Ag2PbS2Se2Sn in C2, #5 by r²SCAN => theoretical band-gap energy 1.05 eV
N2SnY2 in I4/mmm, #139 by AM05 => theoretical band-gap energy 0.00 eV
half-Heusler MgPtSb in F-43m, #216, (110) plane strained biaxially by +1%, remaining dimensions unchanged by HSE => theoretical band-gap energy 0.00 eV
AgF2K in P6_3/mmc, #194 by BLYP => theoretical band-gap energy 1.67 eV
Al2CuTi3 in P3m1, #156 by HSE12s+SOC => theoretical band-gap energy 0.00 eV
Ba3Sb2O8 in R-3m, on the lattice of Ba3As2O8 by HSE => theoretical band-gap energy 4.84 eV
INaPbSe in R3m, #160 by HSE => theoretical band-gap energy 2.63 eV
SrPd3Au2 in P6/mmm by r²SCAN => theoretical band-gap energy 0.00 eV
BeZnTe2 in P-4m2 by TASK => theoretical band-gap energy 2.66 eV
S5TeZr3 in P31m, #157 by HSE => theoretical band-gap energy 1.35 eV
O8Pt3Sn in C2/m, #12 by r²SCAN => theoretical band-gap energy 0.66 eV
Ca2MgS3 in P-3m1, #164 by HSE => theoretical band-gap energy 3.56 eV
FrI2K in R-3m, #166, under biaxial strain of -3% in the (0001) plane by r2SCAN+rVV10 => theoretical band-gap energy 4.02 eV
Ga2InN4Sc in I-4, #82, using the YInGa2N4 cell parameters by GW (G₀W₀@HSE06) => theoretical band-gap energy 2.85 eV
δ-AuSn in P6_3/mmc, #194 by LDA (VWN) => theoretical band-gap energy 0.00 eV [lab value: band gap = 0 eV (B8_1, a metal, no gap)]
BiTeF in P63mc, +1% biaxial strain in the (0001) plane by r²SCAN => theoretical band-gap energy 1.40 eV
Heusler AlFe2Ti by r²SCAN => theoretical band-gap energy 0.00 eV
Fe2S4Sr in I4/m, #87 by HSE => theoretical band-gap energy 2.55 eV
YHBr2 in P63/mmc by HSE06+D3 => theoretical band-gap energy 4.69 eV
β-HgS in F-43m, +1% uniaxial strain along [001] by HSE => theoretical band-gap energy 0.39 eV [lab value: HgS (F-43m): optical gap = 0.54 eV (film, absorption edge from transmission and reflection)]
VTe2 in P-3m1 by HISS => theoretical band-gap energy 0.00 eV
CdCu4O6Sr in Pmm2, #25 by GGA-PBEsol => theoretical band-gap energy 0.00 eV
N3ScTi2 in P-3m1, #164 by SOGGA => theoretical band-gap energy 0.00 eV
CuTaTiV in Ama2, #40 by HSE03 => theoretical band-gap energy 0.00 eV
NaPSe3 in C2/m, #12 by HISS+SOC => theoretical band-gap energy 2.51 eV
Cu2GeS3 in Imm2 by HISS (remark: doubtful) => theoretical band-gap energy 1.02 eV [lab value: Cu2GeS3 (Cc): band gap = 1.59 eV (exciton photoluminescence)]
CaYGe2 in Amm2, on the lattice of CaYSi2 by LDA => theoretical band-gap energy 0.00 eV
SrSe2 in C2/c by HSE => theoretical band-gap energy 1.49 eV
CsF5KRb3 in Cm, #8 by r²SCAN => theoretical band-gap energy 6.37 eV
KRbS in P63/mmc by HSE => theoretical band-gap energy 2.83 eV
ordered Al0.75Ga0.25O in P1, #1 by HSE12 => theoretical band-gap energy 3.69 eV
Al4In2P3Sb3 in P3m1, #156, using the In2Ga4P3Sb3 cell parameters by HSE => theoretical band-gap energy 1.08 eV